- SiGe (Pmc21): AM05 Voigt–Reuss–Hill shear modulus 56.31 GPa, E_Hill 136.9 GPa
- diamond cubic Si (#227): LDA Voigt–Reuss–Hill shear modulus 65.89 GPa, E_Hill 161.1 GPa, stiffness matrix element C11 164.1 GPa, stiffness matrix element C12 63.09 GPa, stiffness matrix element C44 78.75 GPa [experimental value: shear modulus 68.1 GPa (isotropic-solid value), Young's modulus 160 GPa (diamond), C11 166 GPa (diamond, ultrasonic wave propagation), C12 64 GPa (single crystal, 300 K), C44 79.62 GPa (diamond, 298 K, p-type, 410 ohm cm, ultrasound)]